DFT results

According to r2SCAN, B1 YN ([110] axis strained uniaxially by -1.6%) has a calculated band gap E_g of 0.5 eV. In the lab, unstrained YN (Fm-3m) shows a band gap of 1.5 eV.
According to PBEsol, ordered W₀.₅Mo₀.₅O₃ (P2₁, monoclinic) (-2% isotropic strain within the (001) plane) has a calculated band gap E_g of 1.1 eV.
At the PBE+D3(BJ) level, NaLi₂F₃ (Immm, orthorhombic) (3 GPa) shows a calculated band gap E_g of 8.0 eV.
According to SCAN, ordered Al₀.₇₅In₀.₂₅N (Pm3̄m, cubic) has a calculated band gap E_g of 2.7 eV.
According to r2SCAN, CdAs₂ (I4₁22, tetragonal) (+1% isotropic strain within the (001) plane) has a calculated band gap E_g of 0.5 eV. Measurements on unstrained CdAs2 (I4122) find a band gap of 1.0 eV (298 K).
According to PBEsol, ordered CsPbCl₁.₅I₁.₅ (P4̄m2, tetragonal) (3 GPa) has a calculated band gap E_g of 1.5 eV.
At the LAK level, an isolated sheet of HgBiSeS₂ shows a calculated band gap E_g of 1.1 eV.
According to LDA, AgAl7 (P-6m2) has a calculated band gap E_g of 0.0 eV.
According to PBE+D2, Ti3V2Ge3 (P63/mcm) (+1.6% uniaxial strain along [0001]) has a calculated band gap E_g of 0.0 eV.
According to HSE06@PBE, CsPbBr₃ (Amm2, orthorhombic) (uniaxial [010] strain of +2.4%, laterally clamped) has a calculated band gap E_g of 2.4 eV.
At the AM05+SOC level, PbSnPBi (R3m, rhombohedral) (keeping the PbSnPSb lattice) shows a calculated band gap E_g of 0.0 eV.
At the GFN1-xTB (tight binding) level, an isolated sheet of NbS₂ (in-plane uniaxial ε = +1.5%, ⊥ shortest lattice translation) shows a calculated band gap E_g of 0.0 eV.
According to LAK, GaSbSe₂Te (R3m, rhombohedral) has a calculated band gap E_g of 0.0 eV.
According to PBEsol, TaWO₄ (I4₁md, tetragonal) has a calculated band gap E_g of 0.0 eV.
According to HSE06@PBE, beta-SiC has a calculated band gap E_g of 2.3 eV. Experiment gives it a band gap of 2.2 eV (3C, bulk).
According to HSE06, Nb₃VO₈ (Cmmm, orthorhombic) ([010] axis strained uniaxially by -3%) (remark: not the ground state) has a calculated band gap E_g of 0.0 eV.
According to WC, Ga₃Al₄PAs₆ (Cm, monoclinic) (+2% isotropic strain within the (100) plane) has a calculated band gap E_g of 0.8 eV.
At the GW (G0W0@PBE) level, ZnPtF₆ (R3̄, rhombohedral) shows a calculated band gap E_g of 5.1 eV.
According to r2SCAN+SOC, ThTc₂Si₂ (I4/mmm, tetragonal) (+0.8% isotropic strain within the (001) plane) has a calculated band gap E_g of 0.0 eV.
According to GW (G0W0@PBE), BN (P6̄m2, hexagonal) (2 GPa) has a calculated band gap E_g of 5.9 eV. Experiment gives BN (P-6m2) at ambient pressure an optical gap of 6.04 eV (deep-UV cryogenic micro-photoluminescence of the exciton).
At the WC level, NbMnSi (P-62m) (+3% biaxial strain in the (0001) plane) shows a calculated band gap E_g of 0.0 eV.
According to PBEsol+D3(BJ), Al2SbP (R3m) (Pm order with 50% unlike pairs) has a calculated band gap E_g of 0.4 eV.
At the LDA level, Na₂H₂OS (Pm, monoclinic) (uniaxial [001] strain of +1.6%, laterally clamped) shows a calculated band gap E_g of 2.7 eV.
According to PBE0@PBE, zinc-blende CdTe has a calculated band gap E_g of 2.0 eV. Experiment gives it a band gap of 1.44 eV (cubic, direct).